Simulation summary

Crystal, Symmetry, Method, MLIP-relaxed volume [A^3/atom], MLIP formation energy (MLIP-relaxed structures) [eV per atom], ΔE_MLIP vs. competing phases (all phases MLIP-relaxed) [meV per atom], experiment
FeTi₂N₃ (iron titanium nitride), No. 160, "the learned potential PET-OMATPES, at its own relaxed structure and not DFT's", 10.01, -1.285, 12, -
AgSrVO₄ (silver strontium vanadium oxide), No. 164, "the learned potential PET-OMATPES, at its own relaxed structure and not DFT's", 14.82, -2.210, 164, -
In₃GeSbSe₃, No. 6, "the learned potential PET-MAD, at its own relaxed structure and not DFT's", 30.67, -0.450, 62, -
WFeB₃ (tungsten iron boride), No. 186, "the learned potential PET-OMATPES, at its own relaxed structure and not DFT's", 9.07, -0.082, 230, -
LiFeCoSi (lithium iron cobalt silicide), No. 216, "the learned potential PET-OMATPES, at its own relaxed structure and not DFT's", 11.00, -0.248, 108, -
Fe₂TeO₆, No. 43, "the learned potential PET-OMATPES, at its own relaxed structure and not DFT's", 11.27, -1.249, 140, Fe2TeO6 (P42/mnm): volume 10.71 Å³/atom (diffraction)
NaCaLaSb₂ (sodium calcium lanthanum antimonide), No. 36, "the learned potential PET-MAD, at its own relaxed structure and not DFT's", 31.20, -1.108, 81, -
RhPtAg₂Zn₄ intermetallic, No. 123, "the learned potential PET-MAD, at its own relaxed structure and not DFT's", 14.66, -0.334, 25, -
LiMgTiRh, F-43m, "the learned potential PET-MAD, at its own relaxed structure and not DFT's", 15.22, -0.368, 107, -
La₅Os₂N₉ (lanthanum osmium nitride), No. 139, "the learned potential PET-MAD, at its own relaxed structure and not DFT's", 14.32, -0.945, 57, -
Th₂NCl₂, No. 164, "the learned potential PET-MAD, at its own relaxed structure and not DFT's", 23.39, -2.025, 91, -
UO₄H₂, No. 8, "the learned potential PET-OMATPES, at its own relaxed structure and not DFT's", 10.09, -2.224, 84, "UO4H2 (Pbca): volume 12.59 Å³/atom (diffraction); UO4H2 (β, orthorhombic, Pbca): formation enthalpy -1533.8 kJ/mol (298.15 K)"
Rb2MnO3, C2/c, "the learned potential PET-OMATPES, at its own relaxed structure and not DFT's", 17.29, -1.852, 51, -
SrOs₂O₇ (strontium osmium oxide), No. 139, "the learned potential PET-MAD, at its own relaxed structure and not DFT's", 12.16, -1.456, 123, -
Li₅SbO, No. 12, "the learned potential PET-MAD, at its own relaxed structure and not DFT's", 16.43, -1.148, 132, -
KV₃As₅ (potassium vanadium arsenide), No. 191, "the learned potential PET-OMATPES, at its own relaxed structure and not DFT's", 21.81, -0.465, 122, -